First-principles data

- CdZn3In2Al2As4S4 (space group P1): G0W0 with spin-orbit coupling theoretical bandgap 2.31 eV
- Sc4SbS3 (space group P63/mmc): r2SCAN meta-GGA theoretical bandgap 0.00 eV
- LiTl2In3F12 (space group P21/c): HSE06 hybrid DFT theoretical bandgap 5.09 eV
- chalcopyrite CuBSe2: HSE06 hybrid DFT theoretical bandgap 2.36 eV
- LiMgZn12AlGeF32 (space group P1): HSE06 hybrid DFT theoretical bandgap 4.93 eV
- MnFe (space group Pmma): r2SCAN meta-GGA theoretical bandgap 0.00 eV
- Ba5Sr3Ca8Si8 (space group Pm): HSE06 hybrid DFT theoretical bandgap 0.69 eV
- BaAc2Te4 (space group I-42d): HSE06 hybrid DFT theoretical bandgap 2.22 eV
- MgRh2S4 (space group Fd-3m): evGW0 theoretical bandgap 1.88 eV
- MgZn4O5 (space group I-4): HSE06 hybrid DFT theoretical bandgap 2.91 eV; vs measured: Mg0.2Zn0.8O (wurtzite, P63mc): band gap 3.58 eV (film, 300 K, UV-Vis transmittance and reflectance)
- LiIn2AsTeSe (space group P-4m2): HSE06 hybrid DFT theoretical bandgap 1.09 eV
- TiGa2Al2 (space group C2/m), no spin: r2SCAN meta-GGA theoretical bandgap 0.00 eV
- TlNbF6 (space group R-3): HSE06 hybrid DFT theoretical bandgap 4.98 eV
- ZrP (space group Fm-3m): r2SCAN meta-GGA theoretical bandgap 0.00 eV
- RbH3C4O4Cl4 (space group P-1): HSE06+D3 theoretical bandgap 5.78 eV
- Hf2N2Te (space group P42/mmc): HSE06 hybrid DFT theoretical bandgap 1.25 eV
- Ru4ZnAl2Sn (space group P4/mmm): r2SCAN+rVV10 theoretical bandgap 0.00 eV
- Sr6Mn2TiGe3O18 (space group P3m1): HSE06 hybrid DFT theoretical bandgap 2.25 eV
- KBa3CuTe4 (space group R3m): HSE06 hybrid DFT theoretical bandgap 1.72 eV
- tantalum pentoxide (space group C2/m): HSE06 hybrid DFT theoretical bandgap 4.82 eV; vs measured: Ta2O5 (Amm2): band gap 4.0 eV (powder, diffuse reflectance)
- TlAlO3 (space group Pnma): HSE06 hybrid DFT theoretical bandgap 2.10 eV
- Ba12SrO6(O2)7 (space group I4/mmm): HSE06 hybrid DFT theoretical bandgap 2.86 eV
- Mg4V2O9 (space group P-3c1): HSE06 hybrid DFT theoretical bandgap 3.51 eV
- Hf4Zr16O37S (space group P1): DD-r2SCANH with spin-orbit coupling theoretical bandgap 2.06 eV
- Gd4SiO4(AsO4)3 (space group P-4m2): HSE06 hybrid DFT theoretical bandgap 0.93 eV
- Hf5Sn2B8 (space group P-3m1): r2SCAN meta-GGA theoretical bandgap 0.00 eV
- P4O6 (space group Cmcm): GW (G₀W₀@r2SCAN) theoretical bandgap 7.37 eV
- NaSbO2(OH)2 (space group P21/c): HSE06 hybrid DFT theoretical bandgap 3.81 eV
- Sn2GeS3 (space group Pnma): HSE06 hybrid DFT theoretical bandgap 1.25 eV
- BiCdO2Cl (space group P21/m): HSE06 hybrid DFT theoretical bandgap 4.15 eV
- BaCd4Al12Se9S12 (space group Fmm2): r2SCAN meta-GGA theoretical bandgap 2.23 eV
- Bi8Ge3O18 (space group P1): HSE06 hybrid DFT theoretical bandgap 3.10 eV